Calculated properties

crystal & symmetry & case & method & remark & result & measured \\
\hline
2H-WSe$_2$ & P6$_3$/mmc, no. 194 & - & LDA & - & onset of strong absorption (10 per μm) 1.929 eV; reflectance at 589 nm 42.34 %; refractive index at 589 nm 4.591; extinction coefficient at 589 nm 0.770; refractive index at 193 nm 1.806; extinction coefficient at 193 nm 2.380 & refractive index = 4.5 \\
rhombohedral Sc$_3$Ti$_2$N$_4$ & R$\bar{3}$m, no. 166 & - & PET-OMAD-S (machine-learned potential) & - & lowest optical phonon at the zone centre (negative if imaginary) 95.10 cm⁻¹ & - \\
tetragonal Nb$_3$Au$_2$ & I4/mmm, no. 139 & ε_[001] = +1.5%, uniaxial & PBEsol & - & density of states within about 0.2 eV of the Fermi level 0.686 states/eV per atom; energy relative to the unstrained cell 2.232 meV/atom; uniaxial stress, positive in tension 2.667 GPa & - \\
C6H5N3OS & P21 & at 6 GPa & r2SCAN+D3(BJ) & doubtful & hole mass (harmonic mean over directions) 2.831 m_e & - \\
Ag4SiGeS6 & Cm & at 6 GPa & TPSS & - & hole mass (harmonic mean over directions) 0.808 m_e & - \\
trigonal HgLi$_2$AcBi$_2$ & P$\bar{3}$m1, no. 164 & - & HSE06 & - & theoretical band gap 0.00 eV & - \\
orthorhombic SnO & Pca2$_1$, no. 29 & ε_[100] = +1.5%, uniaxial & r2SCAN+rVV10 & - & onset of strong absorption (10 per μm) 2.942 eV; reflectance at 589 nm 23.51 %; refractive index at 589 nm 2.883; extinction coefficient at 589 nm 0.008; refractive index at 193 nm 1.539; extinction coefficient at 193 nm 1.240 & unstrained SnO (P4/nmm): refractive index = 2.78 (at 589 nm) \\
TaAs2 & C2/m & - & PET-OMAD-S (machine-learned potential) & - & formation energy -0.52 eV per atom & - \\
Be3N2 & P63/mmc & +1.5% biaxial strain in the (0001) plane & rSCAN & - & theoretical smallest direct gap 5.361 eV & Be3N2 (Ia-3): band gap = 3.8 eV (film, ellipsometry) \\
C4H10 & P21/c & -3.6% biaxial strain in the (001) plane, other dimensions held & SCC-DFTB+LJ (tight binding) & doubtful & hole mass (harmonic mean over directions) 4.147 m_e & - \\
orthorhombic TaNbAl$_6$ & Amm2, no. 38 & - & PET-OMAD-S (machine-learned potential) & - & shear modulus (Hill average) 86.18 GPa; Young's modulus (Hill average) 208.9 GPa; highest zone-centre vibration of the computed cell 380.6 cm⁻¹; energy relative to the P4/mmm order -0.411 meV/atom; Poisson's ratio (Hill average) 0.212; longitudinal speed of sound in a polycrystal 6.381 km/s & - \\
tetragonal Ba$_5$AgZn$_4$ & P4/mmm, no. 123 & - & WC & - & theoretical band gap 0.00 eV & - \\
rhombohedral BaTiO3 & R3m & - & PBEsol & - & volume 12.7 Å³ per atom & volume = 12.84 Å³/atom (diffraction) \\
rhombohedral Nb$_2$RuCo$_3$ & R$\bar{3}$m, no. 166 & -1.5% (0001) biaxial strain & PBEsol & - & theoretical band gap 0.00 eV & - \\
rhombohedral Zn$_3$InAlSe$_6$ & R3, no. 146 & -1.5% (0001) biaxial strain & PBEsol & - & electron effective mass 0.13 electron masses & - \\
cubic PuRh$_3$ & Pm$\bar{3}$m, no. 221 & +3.6% (111) biaxial strain & PBEsol & - & theoretical band gap 0.00 eV & unstrained PuRh3 (AuCu3 type, Pm-3m): band gap = 0 eV (metallic, no gap) \\
rhombohedral AgF$_2$H & R$\bar{3}$m, no. 166 & - & PBEsol & - & shear modulus (Hill average) 2.96 GPa; Young's modulus (Hill average) 8.68 GPa; elastic constant C11 46.69 GPa; elastic constant C12 41.52 GPa; elastic constant C13 49.59 GPa & - \\
tetragonal Mn$_2$Rh$_5$Cu & I4/mmm, no. 139 & - & PET-OMat-S (machine-learned potential) & not the ground state & volume 13.6 Å³ per atom & - \\
tetragonal Mn$_2$FePt$_2$CoAl$_2$ & P$\bar{4}$m2, no. 115 & - & r2SCAN & doubtful & formation energy -0.60 eV per atom & - \\
rhombohedral Nb$_2$GeSe$_2$ & R$\bar{3}$m, no. 166 & - & vdW-DF2 & doubtful: it includes the strain energy of another functional's geometry & formation energy -0.39 eV per atom & - \\
tetragonal Rb$_2$NaNbO$_4$ & I$\bar{4}$2m, no. 121 & - & vdW-DF2 & - & volume 21.9 Å³ per atom & - \\
monoclinic C$_5$H$_5$I$_3$GaN & P2$_1$/c, no. 14 & keeping the C$_5$H$_5$Br$_3$GaN lattice & rVV10 & - & mean distance to the nearest neighbour 1.458 Å; mean distance from the I site to its first shell of neighbours 2.544 Å & - \\
C22H14N2 & P21/c & at 6 GPa & PET-MAD-S 1.6+D3(BJ) (machine-learned potential) & - & volume 7.4 Å³ per atom & C22H14N2 (P21/c) at ambient pressure: volume = 9.59 Å³/atom (293 K, diffraction) \\
orthorhombic CsRbLi$_2$Cd$_2$Te$_4$ & C222, no. 21 & - & HSE06 & - & electron effective mass 0.19 electron masses & - \\
trigonal MgZn$_5$S$_4$Se$_2$ & P3m1, no. 156 & at a pressure of 2 GPa & r2SCAN & - & volume 20.5 Å³ per atom & - \\
triclinic YSO & P1, no. 1 & - & PBEsol & - & density 4.367 g/cm³; mean distance to the nearest neighbour 2.143 Å; lattice constant a 3.759 Å; lattice constant b 7.771 Å; lattice constant c 7.835 Å & - \\
orthorhombic tridymite (SiO$_2$) & C222$_1$, no. 20 & +2.4% biaxial (010) strain at constant perpendicular cell length & r2SCAN & - & energy relative to the unstrained cell 1.076 meV/atom; mean in-plane stress, positive in tension 0.864 GPa & - \\
tetragonal CuAl$_2$PSe$_2$ & I$\bar{4}$m2, no. 119 & - & MS-B86bl & - & hole mass (harmonic mean over directions) 0.531 m_e & - \\
triclinic C$_2$H$_6$N$_{10}$S$_2$ & P$\bar{1}$, no. 2 & - & HSE06+D3 & - & volume 10.7 Å³ per atom & - \\
monoclinic AgAu$_7$CuSn$_2$ & Cm, no. 8 & ε_[100] = -2.25%, uniaxial & HSEsol & - & density of states within about 0.4 eV of the Fermi level 0.267 states/eV per atom & - \\
monoclinic SrCuZnAs$_2$ & C2, no. 5 & - & vdW-DF2 & - & density of states within about 0.4 eV of the Fermi level 0.359 states/eV per atom & - \\
rhombohedral Y$_6$IrO$_{12}$ & R$\bar{3}$, no. 148 & uniaxial strain ∥ [0001]: +4.5%, transverse dimensions constant & PBEsol & - & largest spin moment on one atom 1.557 μB; energy relative to the unstrained cell 17.77 meV/atom; uniaxial stress, positive in tension 9.077 GPa & - \\